## tetragonal HfZrTi2O8 (I-4, No. 82)
GGA-PBE results
density: 6.245 g/cm³
mean distance to the nearest neighbour: 1.905 Å
lattice constant a: 4.987 Å
lattice constant c: 10.55 Å
mean distance from the Ti site to its 4 nearest neighbours: 1.856 Å

## tetragonal Mn4SeTe3 (P4mm, No. 99)
PBE+D3(BJ) results
remark: not the ground state
density: 6.968 g/cm³
mean distance to the nearest neighbour: 2.486 Å
lattice constant a: 3.639 Å
lattice constant c: 12.26 Å
mean distance from the Mn site to its 8 nearest neighbours: 2.541 Å

## InGa2As3 (P63mc)
r²SCAN results
density: 5.382 g/cm³
mean distance to the nearest neighbour: 2.486 Å
lattice constant a: 4.096 Å
lattice constant c: 20.34 Å
mean distance from the As site to its 4 nearest neighbours: 2.522 Å

## trigonal CrTi2N3 (P-3m1, No. 164)
GGA-PBE results
density: 5.633 g/cm³
mean distance to the nearest neighbour: 2.097 Å
lattice constant a: 2.999 Å
lattice constant c: 7.181 Å
mean distance from the Cr site to its 6 nearest neighbours: 2.074 Å

## trigonal SrGeP2 (P3m1, No. 156)
GGA-PBEsol results
density: 3.318 g/cm³
mean distance to the nearest neighbour: 2.432 Å
lattice constant a: 4.070 Å
lattice constant c: 7.752 Å
mean distance from the Sr site to its 4 nearest neighbours: 2.866 Å

## In2BiSbTe4 (C2/m)
GGA-PBEsol results
density: 7.071 g/cm³
mean distance to the nearest neighbour: 3.124 Å
lattice constant a: 14.88 Å
lattice constant b: 4.450 Å
lattice constant c: 7.709 Å
β of the conventional cell: 99.95 °

## orthorhombic Rb2S3 (Cmc21, No. 36)
GGA-PBE results
density: 2.763 g/cm³
mean distance to the nearest neighbour: 2.588 Å
lattice constant a: 7.561 Å
lattice constant b: 10.69 Å
lattice constant c: 7.950 Å
mean distance from the Rb site to its first shell of neighbours: 3.486 Å
measured: density 2.68 g/cm³, a = 7.513, b = 10.375, c = 7.769 Å (diffraction, on the paper's own axes)

## cubic Cs2NaFeF6 (Fm-3m, No. 225), -1.5% equibiaxial strain in (001)
GGA-PBEsol results
density: 4.697 g/cm³
mean distance to the nearest neighbour: 2.216 Å
shortest distance from F to its first shell of neighbours: 1.963 Å
longest distance from F to its first shell of neighbours: 1.973 Å
strain normal to the (001) plane: 1.496 %